[SevenNet-0 (machine-learned potential)] Hf4CN2 (No. 67), (001) biaxial strain, ε = +1.6%: volume = 14.0 Å³ per atom
[MACE-MPA-0 (machine-learned potential)] Ta3Ti2C5 (No. 12), ε_[010] = -0.75%, uniaxial: volume = 10.7 Å³ per atom
[MACE-MPA-0 (machine-learned potential)] Ti4CoNi3Si4 (No. 6): volume = 13.2 Å³ per atom
[r2SCAN+rVV10] Zr3N2 (No. 160): volume = 14.5 Å³ per atom
[PBEsol] orthorhombic V2O5 (No. 59), (001) biaxial strain, ε = -1.2%: volume = 12.6 Å³ per atom [experiment: unstrained V2O5 (Pmmn): volume 12.91 Å³/atom (diffraction)]
[MACE-MPA-0+D3(BJ) (machine-learned potential)] Ga4Te2SeS (No. 156): volume = 26.4 Å³ per atom
[PBEsol] Sn5Se2Te3 (No. 166), ε_[0001] = +2.4%, uniaxial: volume = 29.2 Å³ per atom
[PET-MAD-S 1.6+D3(BJ) (machine-learned potential)] In3NPAs (No. 44): volume = 22.3 Å³ per atom
[PET-OMAD-S (machine-learned potential)] SnGeSi (No. 25), ε_[001] = +0.75%, uniaxial: volume = 25.4 Å³ per atom
[PBE] Ag3Cd (No. 194): volume = 18.5 Å³ per atom
[GFN1-xTB (tight binding)] Al2GaP3 (No. 9): volume = 21.8 Å³ per atom
[PBE] L10 FeNi (No. 123): volume = 11.5 Å³ per atom [experiment: volume 11.49 Å³/atom (diffraction)]
[PET-OMat-S+D3(BJ) (machine-learned potential)] rock-salt KBr (No. 225), P = 1 GPa: volume = 33.5 Å³ per atom [experiment: KBr (Fm-3m) at ambient pressure: volume 35.69 Å³/atom (diffraction)]
[rev-vdW-DF2] Ge4SSe3 (Pm), at 2 GPa: volume = 21.6 Å³ per atom
[MACE-MPA-0 (machine-learned potential)] HfTiN2 (No. 156): volume = 10.7 Å³ per atom
[PBE] HfV3Si4 (No. 25), (100) biaxial strain, ε = +2%: volume = 14.5 Å³ per atom
[r2SCAN] Heusler VFe2Al: volume = 11.3 Å³ per atom
[PBE] BiAlPAs (No. 25): volume = 28.1 Å³ per atom
[PET-MAD-S 1.6+D3(BJ) (machine-learned potential)] YIn2GaN4 (No. 8): volume = 15.0 Å³ per atom
[PBE+D3(BJ)] Te (No. 221), Pmma before structural optimization: volume = 31.0 Å³ per atom [experiment: Te (P3121): volume 33.94 Å³/atom (diffraction)]
[RPBE] Li3Al2 (R-3m), +2% biaxial strain in the (0001) plane: volume = 17.3 Å³ per atom
[PBE] PbHfS3 (No. 62): volume = 24.8 Å³ per atom [experiment: volume 23.40 Å³/atom (diffraction)]
[PBEsol] Fe3MnPtNi (No. 99), (001) biaxial strain, ε = -1.5% (remark: doubtful): volume = 11.4 Å³ per atom
[PBE] Li2MgSb2O7 (No. 139), P = 9 GPa: volume = 10.9 Å³ per atom
[PBE+U] AgZnVO4 (No. 91): volume = 12.0 Å³ per atom
[r2SCAN] Ga5PAs4 (R3m), +0.5% biaxial strain in the (0001) plane: volume = 22.4 Å³ per atom
[r2SCAN] SrAg2Ga (No. 166): volume = 24.4 Å³ per atom
[PBEsol] Mo3O (No. 163), P = 4.5 GPa: volume = 12.9 Å³ per atom
[PET-MAD-S 1.6 (machine-learned potential)] SrZn2Sb2 (No. 164), P = 6 GPa: volume = 24.4 Å³ per atom [experiment: SrZn2Sb2 (P-3m1) at ambient pressure: volume 27.06 Å³/atom (diffraction)]
[EAM (force field)] Co2Ag3Cu11 (No. 156), ε_[0001] = -0.8%, uniaxial: volume = 13.0 Å³ per atom
[PBEsol] Sn2SiGe3 (No. 156), (0001) biaxial strain, ε = -1.5%: volume = 25.4 Å³ per atom
[LDA] TlSbO3 (No. 148) (remark: doubtful: it relaxed to a cell whose proportions differ from the given one's by over 8%): volume = 16.7 Å³ per atom [experiment: TlSbO3 (P6322): volume 17.40 Å³/atom (diffraction)]